Compound, Symmetry, Case, measured, Method, Remark, Result
SrCuCrAs₂, I4̄m2, -, -, PBEsol, -, D(E) averaged from about 0.4 eV below to about 0.4 eV above E_F 0.473 states/eV per atom; DOS spin polarization near E_F 72.47 %; maximum local spin moment 2.738 Bohr magnetons
MgCuP, F4̄3m, "(110) surface, 4.1 Å film", -, HSE06, -, IP 3.91 eV
V₂CrMn, Fm3̄m, "(110) surface, 4.0 Å film", -, PBEsol, -, D(E) averaged from about 0.2 eV below to about 0.2 eV above E_F 1.417 states/eV per atom
MnAl, P4/mmm, "(101) surface, 12.8 Å film", -, PBEsol+DMFT, -, largest screened d-shell local moment in the paramagnetic phase 2.855 Bohr magnetons; largest instantaneous d-electron local moment 3.173 Bohr magnetons
CuAl2-type Ta2Ni, I4/mcm, "Bi substituting for Ta, 1 in 16", -, optB88-vdW, doubtful: it includes the strain energy of another functional's geometry, substitutional energy 1.59 eV
V3W5, Im-3m, "Nb substituting for V, 1 in 12", -, r2SCAN, -, D(E) averaged from about 0.4 eV below to about 0.4 eV above E_F 0.620 states/eV per atom
Mg₃Bi₂, R3̄c, "(0001) surface, 11.5 Å film", -, HSE06, -, IP 5.42 eV
Y₂Pt₄Ge₃Si, P4̄m2, -, -, HSE12s, -, D(E) averaged from about 0.4 eV below to about 0.4 eV above E_F 0.384 states/eV per atom
MgHfPd₂, P6₃/mmc, -, -, HSE06, -, D(E) averaged from about 0.4 eV below to about 0.4 eV above E_F 0.493 states/eV per atom
ordered W₀.₅Mo₀.₅Al₅, P312, -, -, HSE06, -, D(E) averaged from about 0.4 eV below to about 0.4 eV above E_F 0.144 states/eV per atom
Hf₄FePt, P4/mcc, -, -, r2SCAN, -, a-axis length 6.372 Å; unit-cell edge length c 5.611 Å
HfS₃, P2₁/m, -, "a = 5.114, b = 3.608, c = 8.974 Å (monoclinic ZrSe3-type, powder XRD, on the paper's own axes)", rVV10, -, a-axis length 5.150 Å; unit-cell parameter b 3.640 Å; unit-cell edge length c 9.037 Å; cell angle beta (conventional cell) 96.99 deg